[HSE06, with the vacuum from r2SCAN+rVV10] Be₂SiAs₂I₂ (P-4m2), (001) facet: ionization energy I from DFT-HSE06 = 5.65 eV, HSE06 electron affinity of the most stable surface = 3.88 eV
[HSE06, with the vacuum from r2SCAN+rVV10] GeS (P1), (010) facet: ionization energy I from DFT-HSE06 = 5.47 eV, HSE06 electron affinity of the most stable surface = 3.97 eV [observed: GeS (Pnma): electron affinity 4.11 eV (photoemission ionisation energy minus band gap); GeS (orthorhombic layered, Pnma): ionisation energy 5.74 eV (XPS)]
[HSE06, with the vacuum from r2SCAN+rVV10] KLaTe₂ (R-3m), (10-14) facet: ionization energy I from DFT-HSE06 = 5.10 eV, E_vac − EC (HSE06) = 2.90 eV
[HSE06, with the vacuum from r2SCAN+rVV10] LiMoO₃Cl (P2₁/m), (001) facet: ionization energy I from DFT-HSE06 = 8.96 eV, HSE06 electron affinity of the most stable surface = 6.70 eV
[HSE06, with the vacuum from r2SCAN+rVV10] LiBiCdCl₆ (P312), (0001) facet, against: GaAs: ionization energy I from DFT-HSE06 = 8.51 eV, E_vac − EC (HSE06) = 4.63 eV
[HSE06, with the vacuum from r2SCAN+rVV10] TaOF₂ (C2/m), (100) facet: ionization energy I from DFT-HSE06 = 6.41 eV, HSE06 electron affinity of the most stable surface = 5.01 eV
[HSE06, with the vacuum from r2SCAN+rVV10] ScZnAsO (R-3m), (0001) facet: ionization energy I from DFT-HSE06 = 3.29 eV, E_vac − EC (HSE06) = 2.28 eV
[HSE06, with the vacuum from r2SCAN] TlAlO₂ (Ima2), (110) facet: ionization energy I from DFT-HSE06 = 5.73 eV, E_vac − EC (HSE06) = 2.06 eV
[HSE06, with the vacuum from r2SCAN+rVV10] PbAsO₃Cl (R-3), (0001) facet: ionization energy I from DFT-HSE06 = 8.01 eV, HSE06 electron affinity of the most stable surface = 3.68 eV
[HSE06, with the vacuum from r2SCAN+rVV10] CdCl₂ (P4/nmm), (113) facet: ionization energy I from DFT-HSE06 = 8.98 eV, HSE06 electron affinity of the most stable surface = 5.82 eV
[HSE06, with the vacuum from r2SCAN+rVV10] AlGeSe (P-3m1), (0001) facet: ionization energy I from DFT-HSE06 = 4.71 eV, E_vac − EC (HSE06) = 3.26 eV
[HSE06, with the vacuum from r2SCAN+rVV10] tetragonal BiOCl (P4/nmm), (001) surface: ionization energy I from DFT-HSE06 = 8.19 eV, E_vac − EC (HSE06) = 4.62 eV
[HSE06, with the vacuum from r2SCAN] cubic ThO₂, (110) facet: ionization energy I from DFT-HSE06 = 5.66 eV, E_vac − EC (HSE06) = -0.47 eV